Simulation summary

Within PET-OMAD-S+D3(BJ) (machine-learned potential), monoclinic Ga3TeSeS (Cm) is found to have a lowest optical phonon at the zone centre (negative if imaginary) of 46.48 cm⁻¹.
H substituting for O (next to 2 As and 1 Ru) in RuAsO4 (I41md) (1 in 16) was studied in r2SCAN+D3(BJ)-ATM, where its density of states within about 0.4 eV of the Fermi level equals 0.363 states/eV per atom.
Within vdW-DF-C09, a neutral W-on-Ir antisite (next to 12 Ir) in WIr7 (Fm-3m) (32-atom cell, W-rich) (remark: doubtful: it includes the strain energy of another functional's geometry) is found to have a formation energy of -1.23 eV.
Within PET-OMat-S (machine-learned potential), Mo substituting for V in VNi2Si3 (P-4m2) (1 in 4) is found to have a substitution energy of 1.00 eV.
A Cl-on-Se substitution (site 1 of 2) in trigonal Nb2MoSe2Te4 (P3m1) (1 out of 8) was studied in rev-vdW-DF2 (remark: doubtful: the cells may differ in a second way, such as a distortion that only some of them made, so their differences needn't come from the stated change), where its density of states within about 0.4 eV of the Fermi level equals 0.725 states/eV per atom.
A thin (010)-oriented layer of MgPd3P (slab thickness of about 8 Å, indexed in the ordered cell, Mg atoms nearest the surface replaced with Zn) was studied in HISS+SOC, where its theoretical band gap equals 0.00 eV.
TiCuAl2 (R-3m) was studied in r2SCAN meta-GGA, where its lattice constant a equals 2.829 Å, its lattice constant c equals 52.29 Å, its density equals 4.548 g/cm³, its mean distance to the nearest neighbour equals 2.676 Å and its shortest distance between two atoms equals 2.558 Å.
Within DFT (PBEsol), a vanadium-on-Hf substitution in t-HfO2 (x_V = 25%) is found to have a net spin moment of the cell of 1 μB and a largest spin moment on one atom of 0.773 μB.
the monoclinic CsRbHOCl(010) surface (Cm) (8.6 Å thick) was studied in r2SCAN+D4, where its surface energy equals 0.29 J/m2.
Within r2SCAN+SOC, the tetragonal BaPt4Si4(100) surface (I4/m) (8.4 Å thick) is found to have a work function of 4.21 eV.
The (110) surface of MgZrPdZn (F-43m) (18.3 Å film) was studied in HSE06 hybrid DFT, where its theoretical band gap equals 0.00 eV.
La8Sb2Te4SeS (C2/m) was studied in HSE06 hybrid DFT, where its theoretical band gap equals 0.00 eV.
tetragonal FeNi2 (I41/amd) was studied in r2SCAN meta-GGA, where its net magnetic moment equals 1.48 μB/atom. Measurements on FeNi2 (alloy, Fm-3m) find a saturation moment per atom of 1.444 μB (2 K, SQUID).
Ba2LaO3 (C2/m) was studied in r2SCAN meta-GGA, where its volume equals 19.5 Å³/atom.
the orthorhombic Ag3Cu7(110) surface (Pmmm) (4.0 Å thick) was studied in r2SCAN meta-GGA, where its theoretical band gap equals 0.00 eV.
The (10-10) surface of Sr2NH (R-3m) (6.5 Å film) was studied in TASK, where its work function equals 1.66 eV.